DFT results

With r²SCAN+rVV10, we obtain for C6H8N2O2S in P-1 a cell volume per atom of 9.5 A^3/atom. Experiment gives it a volume of 10.24 Å³/atom (295 K, diffraction).

Calculations on LaYAu2Bi4 in P4mm with r²SCAN+rVV10 yield an Au–Bi nearest-neighbor distance of 2.94 angstrom, an Y–Au nearest-neighbor distance of 3.19 angstrom, a shortest Bi–Bi bond length of 3.27 angstrom and a La–Bi nearest-neighbor distance of 3.33 angstrom.

With r2SCAN, we obtain for Cr3PtB3 in Cmcm a (ρλ)_max (worst transport axis) of 80.5 ×10⁻¹⁶ Ω m².

Calculations on ordered Mg0.5Zn0.5Ir in C2/m with r2SCAN yield a bulk modulus K of 184 GPa.

With r²SCAN+U+rVV10, we obtain for CsKMnI4 in P2_1/m a magnetic moment of 0.00 Bohr magnetons per atom.

With r2SCAN, we obtain for La2Mo2O9 in P1 a bulk modulus K of 85 GPa.

With r2SCAN, we obtain for Ru3Rh5 in Pmm2 an ε″ (interband, 3 eV) of 26 and an ε″ (interband, 5 eV) of 6.1.

Calculations on Na2Hg(CO3)2 in R-3 with r2SCAN yield a Hg 5d electron count per atom (filled states) of 9.9, a barycentre of the filled part of the Hg 5d band referenced to the valence band edge Ev of -4.85 eV, a C 2p electron count per atom (filled states) of 1.4, a barycentre of the filled part of the C 2p band referenced to the valence band edge Ev of -6.20 eV, an O 2p electron count per atom (filled states) of 4.9 and a barycentre of the filled part of the O 2p band referenced to the valence band edge Ev of -3.34 eV.